We ran GLLB-SC on Cd2Cl3Br in P3m1 and found that its harmonic average of the effective mass of holes over crystal directions is 1.188 mₑ.
We ran PBEsol on Sc3Al2N5 in I4/mmm and found that its lattice parameter a is 3.075 angstrom, its cell parameter along the c axis is 21.59 angstrom, its ρ_calc is 4.211 g/cm3, its average nearest-neighbour interatomic distance is 2.112 angstrom, its minimum first-shell distance around N is 2.087 angstrom and its largest N–ligand distance in the first coordination shell is 2.314 angstrom.
When WReSSe3 in P3m1 is calculated with PBE+D3(BJ), the lattice parameter a is 3.259 angstrom, the cell parameter along the c axis is 12.47 angstrom, the ρ_calc is 9.251 g/cm3, the average nearest-neighbour interatomic distance is 2.483 angstrom, the minimum first-shell distance around Se is 2.533 angstrom and the largest Se–ligand distance in the first coordination shell is 2.549 angstrom.
We ran PBE+D3(BJ) on Hf2ZrS6 in P-3m1 (-1.5% biaxial strain in the (0001) plane) and found that its E_strained − E_unstrained is 5.474 meV atom⁻¹ and its mean biaxial stress (tension positive) is -2.668 GPa.
When AlBNP in R3m is calculated with PBE+D3, the E_form is -0.79 eV/atom.
We ran rev-vdW-DF2 on tungsten molybdenum selenide (WMoSe4) in P-6m2 (ε_biax = -2% in the (0001) plane) (remark: without LO-TO splitting) and found that its highest Γ-point phonon frequency is 348 1/cm.
We ran rev-vdW-DF2 on Si5C4Sn in R3m (under an applied pressure of 1.5 GPa) and found that its atomic volume is 13.2 Å³/atom.
We ran PBE on Sr2CaWO6 in Pmmn (remark: doubtful: it includes the strain energy of another functional's geometry) and found that its E_form is -2.78 eV/atom.
We ran revPBE+D3(BJ) on gallium aluminum nitride (GaAl2N3) in P6_3mc (+5.4% shear, axes [1-100] and [0001]) and found that its CBM effective mass is 0.25 mₑ.
In experiments on SnSSe (alloy, P-3m1), the band gap is 1.59 eV (nanostructure, diffuse reflectance). When SnSSe in Cc is calculated with GW (G0W0@LDA), the theoretical bandgap energy is 2.40 eV.
We ran TPSS on iridium cobalt silicide (IrCoSi2) in P4/mmm and found that its D(E) averaged from about 0.2 eV below to about 0.2 eV above EF is 0.701 states/eV per atom and its Fermi-surface average of vF is 3.256 10⁵ m/s.
We ran AM05 on Mg6SSe4Te in P3m1 (remark: doubtful: it includes the strain energy of another functional's geometry) and found that its E_form is -1.12 eV/atom.